Task: estimate the HSE06@PBE result for a substitutional selenium impurity at the bromine site (Se(Br)) (site 3 of 3) in K2SnBr6 [P21/c] (4.17% Se).
Answer: calculated largest energy gap near the Fermi level 1.720 eV, calculated HOMO-LUMO energy gap ΔE_HL 1.720 eV, M_tot per cell 1 μ_B and maximum local spin moment 0.329 μ_B

Task: estimate the PBE+D3(BJ) result for a neutral nitrogen vacancy (V(N)) (site 1 of 4) in In3GaN4 [P3m1] (32-atom cell).
Answer: calculated largest energy gap near the Fermi level 0.868 eV and calculated HOMO-LUMO energy gap ΔE_HL 0.000 eV

Q: What does PBE0@PBE give for a substitutional selenium impurity at the tellurium site (Se(Te)) in cubic Rb2Te (1 in 8)?
A: The calculated largest energy gap near the Fermi level is 3.329 eV and the calculated HOMO-LUMO energy gap ΔE_HL is 3.329 eV.
When undoped Rb2Te (phase not stated) is measured, the band gap is 3.3 eV.

Q: What does HSE06@PBE give for a substitutional yttrium impurity at the lanthanum site (Y(La)) in hexagonal La2O3 (1 in 12)?
A: The calculated largest energy gap near the Fermi level is 5.654 eV and the calculated HOMO-LUMO energy gap ΔE_HL is 5.654 eV.
Experimentally, undoped La2O3 (P-3m1) has a band gap of 5.4 eV (single crystal, optical absorption edge).

Task: estimate the PBEsol result for ZrC [P63mc].
Answer: calculated largest energy gap near the Fermi level 0.501 eV and calculated HOMO-LUMO energy gap ΔE_HL 0.501 eV

Q: What does PBEsol give for MgZn2O3 [P21]?
A: The calculated largest energy gap near the Fermi level is 1.424 eV and the calculated HOMO-LUMO energy gap ΔE_HL is 1.424 eV.
In the lab, MgZn2O3 (alloy, P63mc) shows a band gap of 3.99 eV (film, optical transmission).

Task: estimate the HSEsol result for CdZnS2 [P3m1].
Answer: calculated largest energy gap near the Fermi level 2.366 eV and calculated HOMO-LUMO energy gap ΔE_HL 2.366 eV

Task: estimate the PBE0@PBE result for Mg2SnGeO6 [R3].
Answer: calculated largest energy gap near the Fermi level 5.338 eV and calculated HOMO-LUMO energy gap ΔE_HL 5.338 eV